{"formula": "SnCu4Pt3", "sg": "C2/m, no. 12", "xc": "HSE06 hybrid DFT", "DOS near EF (about ±0.2 eV) [states/eV per atom]": 0.228}
{"formula": "GaZnV", "sg": "P6_3/mmc, no. 194", "case": "at 3 GPa", "xc": "HSE06 hybrid DFT", "DOS near EF (about ±0.2 eV) [states/eV per atom]": 0.414, "spin polarization around the Fermi energy [%]": -33.06, "highest spin moment of any atom [μ_B]": 2.258}
{"formula": "Ti3WHfC5", "sg": "R3m, no. 160", "case": "at 4 GPa", "xc": "LAK", "DOS near EF (about ±0.2 eV) [states/eV per atom]": 0.197}
{"formula": "Al2Au3Sr", "sg": "P6/mmm, no. 191", "xc": "PBEsol+D3(BJ)", "remark": "doubtful", "DOS near EF (about ±0.2 eV) [states/eV per atom]": 0.362}
{"formula": "B19 PtV", "case": "+3.6% strain applied along the [100] axis", "xc": "r2SCAN+rVV10", "remark": "doubtful: the average over energy may be far from the value at the Fermi level itself, and can even change the other way", "DOS near EF (about ±0.2 eV) [states/eV per atom]": 0.997}
{"formula": "WHf2S4Se2", "sg": "P3m1", "xc": "r2SCAN+D3(BJ)", "DOS near EF (about ±0.2 eV) [states/eV per atom]": 0.199}
{"formula": "GaLa", "sg": "Pm-3m, no. 221", "xc": "r2SCAN+SOC", "DOS near EF (about ±0.2 eV) [states/eV per atom]": 0.472, "mean Fermi speed [10⁵ m/s]": 4.442}
{"formula": "CuV2Ti", "sg": "P4mm, no. 99", "xc": "r2SCAN meta-GGA", "DOS near EF (about ±0.2 eV) [states/eV per atom]": 1.103, "mean Fermi speed [10⁵ m/s]": 2.562}
{"formula": "RhCa2", "sg": "I4/mmm, no. 139", "xc": "OFR2", "DOS near EF (about ±0.2 eV) [states/eV per atom]": 0.528}
{"formula": "AuIn2", "sg": "Fm-3m", "case": "+5.4% shear strain between [001] and [110]", "xc": "r2SCAN meta-GGA", "remark": "doubtful: the k-mesh, or the interpolation on it, may be too coarse", "DOS near EF (about ±0.2 eV) [states/eV per atom]": 0.336, "mean Fermi speed [10⁵ m/s]": 11.59}
{"formula": "NiCoFe5", "sg": "Cm, no. 8", "case": "under biaxial strain of -4.5% in the (100) plane, other dimensions fixed", "xc": "DFT (PBEsol)", "DOS near EF (about ±0.2 eV) [states/eV per atom]": 1.150, "spin polarization around the Fermi energy [%]": -23.67, "highest spin moment of any atom [μ_B]": 2.338, "elastic strain energy [meV/atom]": 73.04, "direction-averaged in-plane stress σip (positive for tension) [GPa]": -25.37}
{"formula": "L10-ordered AuFe", "xc": "DFT (PBEsol)", "DOS near EF (about ±0.2 eV) [states/eV per atom]": 0.957, "spin polarization around the Fermi energy [%]": -72.89, "highest spin moment of any atom [μ_B]": 2.840, "measured": "AuFe (P4/mmm): ordered moment 2.5 μB (film, for Fe)"}
{"formula": "NiCuMn2Se4", "sg": "P-42m, no. 111", "xc": "DFT (PBEsol)", "DOS near EF (about ±0.2 eV) [states/eV per atom]": 0.493, "spin polarization around the Fermi energy [%]": 96.82, "highest spin moment of any atom [μ_B]": 3.388}
{"formula": "Ti2W5", "sg": "C2/m", "case": "+0.8% uniaxial strain along [010]", "xc": "DFT (PBEsol)", "DOS near EF (about ±0.2 eV) [states/eV per atom]": 0.789, "elastic strain energy [meV/atom]": 0.875, "uniaxial stress σ (positive in tension) [GPa]": 2.429}
{"formula": "Cu2NiCo3", "sg": "P4mm, no. 99", "xc": "DFT (PBEsol)", "DOS near EF (about ±0.2 eV) [states/eV per atom]": 0.985, "spin polarization around the Fermi energy [%]": -66.49, "highest spin moment of any atom [μ_B]": 1.607}
{"formula": "Al5Pt2Ti", "sg": "P2/m, no. 10", "xc": "HSE06 hybrid DFT", "DOS near EF (about ±0.2 eV) [states/eV per atom]": 0.349, "G_VRH [GPa]": 54.60, "Hill Young's modulus EH [GPa]": 145.7, "Poisson's ratio (Voigt–Reuss–Hill average)": 0.335, "polycrystalline longitudinal sound velocity [km/s]": 5.278, "transverse sound velocity vt of the polycrystalline aggregate [km/s]": 2.631}